Computed values

Na$_{3}$SbS$_{3}$ in R3m, rhombohedral by r²SCAN -> formation enthalpy -1.0 eV/atom
NaCuSn4Te5 in I-4 by r²SCAN -> formation enthalpy -0.3 eV/atom
GaSe in P$\bar{3}$m1, trigonal by r²SCAN+rVV10 -> formation enthalpy -0.7 eV/atom; vs observed: GaSe (P-6m2): formation enthalpy -159 kJ/mol (298 K)
LaZn2 in Imma by r²SCAN -> formation enthalpy -0.4 eV/atom; vs observed: formation enthalpy -101 kJ/mol (give or take 0.061, at 298 K, by solution calorimetry in tin)
BiSr$_{2}$TlS$_{4}$ in Cmmm, orthorhombic by r²SCAN+rVV10 -> formation enthalpy -1.5 eV/atom
CaCu4Ga in P-6m2 by r²SCAN -> formation enthalpy -0.2 eV/atom
1T-TiSe$_{2}$ by r²SCAN+rVV10 -> formation enthalpy -1.3 eV/atom
Hg$_{2}$Hf$_{3}$B$_{4}$ in P$\bar{6}$m2, hexagonal by r²SCAN+rVV10 -> formation enthalpy -0.7 eV/atom
Mo$_{6}$NaTe$_{8}$ in R$\bar{3}$, rhombohedral by r²SCAN -> formation enthalpy -0.4 eV/atom
PdP$_{4}$S$_{5}$ in P2$_{1}$/m, monoclinic by r²SCAN+rVV10 -> formation enthalpy -0.2 eV/atom
AgHg2SbBr2 in I-42d by r²SCAN -> formation enthalpy -0.3 eV/atom
SrGaGeH in P3m1 by r²SCAN -> formation enthalpy -0.6 eV/atom
NaAuC$_{2}$N$_{2}$ in R$\bar{3}$m, rhombohedral by r²SCAN -> formation enthalpy -0.1 eV/atom
Na$_{3}$SbBr$_{6}$ in R$\bar{3}$, rhombohedral by r²SCAN+rVV10 -> formation enthalpy -1.3 eV/atom
CuMgSmAs$_{2}$ in P6$_{3}$mc, hexagonal by r²SCAN -> formation enthalpy -1.0 eV/atom
Li3B5O9 in P21 by r²SCAN -> formation enthalpy -2.5 eV/atom
tetragonal ordered Rb0.8K0.2F in #87 by r²SCAN -> formation enthalpy -2.9 eV/atom
CsAs$_{4}$F$_{13}$ in I$\bar{4}$, tetragonal by r²SCAN -> formation enthalpy -2.4 eV/atom
CdI2-type MgCl$_{2}$ by r²SCAN+rVV10 -> formation enthalpy -2.2 eV/atom; vs observed: MgCl2 (chloromagnesite, R-3m): formation enthalpy -641.62 kJ/mol, or -2.2166 eV/atom (298 K)
Zn$_{3}$S$_{3}$O$_{8}$ in C2, monoclinic by r²SCAN -> formation enthalpy -1.4 eV/atom
Th$_{2}$O$_{2}$Te in I4/mmm, tetragonal by r²SCAN+rVV10 -> formation enthalpy -2.9 eV/atom
wurtzite LiBr by r²SCAN+rVV10 -> formation enthalpy -1.7 eV/atom; vs observed: LiBr (NaCl type, Fm-3m): formation enthalpy -83.9 kcal/mol (298 K)
ScO$_{2}$H in Cmc2$_{1}$, orthorhombic by HSE06+D3 -> formation enthalpy -2.8 eV/atom; vs observed: ScO2H (orthorhombic): formation enthalpy -1093.3 kJ/mol, or -2.8328 eV/atom (298 K)
Ba$_{3}$K$_{3}$AsP$_{2}$ in Cmcm, orthorhombic by r²SCAN+rVV10 -> formation enthalpy -0.9 eV/atom